Task: estimate the DFT-r2SCAN result for O6SrW2 in P4/mmm.
Answer: mass density 7.78 g/cc, cohesive energy per atom 6.45 eV atom⁻¹ and density of states at the Fermi level 0.275 per eV per atom

Task: estimate the r²SCAN+rVV10 result for Ba2S5Se3Ta4 in Pm.
Answer: bulk modulus 70 GPa

Task: estimate the DFT-HSE06 result for As2Ba2Mn2Se2Te4Zn5 in P-4m2.
Answer: computed Eg^dir 1.31 eV and computed band gap in the presence of spin-orbit coupling 1.27 eV

Q: What does DFT-r2SCAN give for Ir3Mn5 in Cmmm?
A: The atomic volume is 13.8 A^3/atom.

Q: What does DFT-r2SCAN give for AlO5ScTi in P21/c?
A: The formation energy from the elements is -3.36 eV atom⁻¹.

Q: What does r²SCAN+rVV10 give for Ba2BiSbSr2Te in I212121?
A: The bulk modulus is 32 GPa.

Task: estimate the DFT-r2SCAN result for Zr9Nb11Si16 in P-1 (no spin).
Answer: formation energy from the elements -0.93 eV atom⁻¹

Q: What does r²SCAN+rVV10 give for BCr2InS6 in P21/m?
A: The mass density is 3.71 g/cc, the energy above the convex hull of competing phases is 108 meV per atom and the cohesive energy per atom is 4.22 eV atom⁻¹.

Task: estimate the r²SCAN+U+rVV10 result for MgCr(CO3)2 in I4/mcm.
Answer: formation energy from the elements -1.83 eV atom⁻¹

Task: estimate the r²SCAN+U result for Al2O5Ru in C2/c.
Answer: mass density 5.26 g/cc and energy above the convex hull of competing phases 18 meV per atom

Q: What does DFT-r2SCAN give for the (113) surface of ZrFe3Co8Al4 in P4/mmm?
A: The surface formation energy is 2.51 J/m2.

Task: estimate the DFT-r2SCAN result for Ba2PtSn in Cmcm.
Answer: atomic volume 33.9 A^3/atom

Q: What does DFT-r2SCAN give for Ga2HfO3 in P21/c?
A: The formation energy from the elements is -2.39 eV atom⁻¹.

Q: What does derived from G0W0@HSE06 give for Ga2Te5 in I4/m?
A: The one-shot GW bandgap correction ΔEg on top of HSE06 is 0.22 eV.

Task: estimate the DFT-r2SCAN result for bismuth oxide fluoride in P4122.
Answer: atomic volume 20.1 A^3/atom
In the lab, BiOF (P4/nmm) shows a volume of 14.66 Å³/atom (diffraction).

Q: What does DFT-r2SCAN give for wurtzite BeSe in P63mc?
A: The G is 56 GPa and the Young's modulus E is 136 GPa.

Q: What does DFT-r2SCAN give for AlHf2Mn3 in P63/mmc (remark: the magnetic order is undecided)?
A: The max. atomic moment is 3.18 μ_B, the saturation magnetic polarisation Js is 0.00 T, the Fermi-level spin polarization magnitude is 0.00 % and the magnetic energy difference ΔE = E_other − EFM (lowest-energy other order) is -61 meV per magnetic atom.

Task: estimate the DFT-r2SCAN result for HgPt2Se3 in P-3m1.
Answer: magnetic moment per atom 0.00 Bohr magnetons per atom

Q: What does r²SCAN+U give for ZrV6O8 in I-42m?
A: The magnetic moment per atom is 0.00 Bohr magnetons per atom.

Task: estimate the DFT-r2SCAN result for BaBeO2 in Cmce.
Answer: atomic volume 13.0 A^3/atom

Q: What does DFT-r2SCAN give for Ba3C4Os2 in Cmmm?
A: The magnetic moment per atom is 0.00 Bohr magnetons per atom.

Task: estimate the r²SCAN+U+rVV10 result for BiO5SiTi in P1.
Answer: atomic volume 13.4 A^3/atom

Task: estimate the r²SCAN+rVV10 result for TaO2(NO3) in P-1.
Answer: formation energy from the elements -1.65 eV atom⁻¹

Q: What does r²SCAN+rVV10 give for Ag2CuO4Se in P-1?
A: The max. atomic moment is 0.53 μ_B, the saturation magnetic polarisation Js is 0.00 T, the Fermi-level spin polarization magnitude is 0.00 % and the magnetic energy difference ΔE = E_other − EFM (lowest-energy other order) is -14 meV per magnetic atom.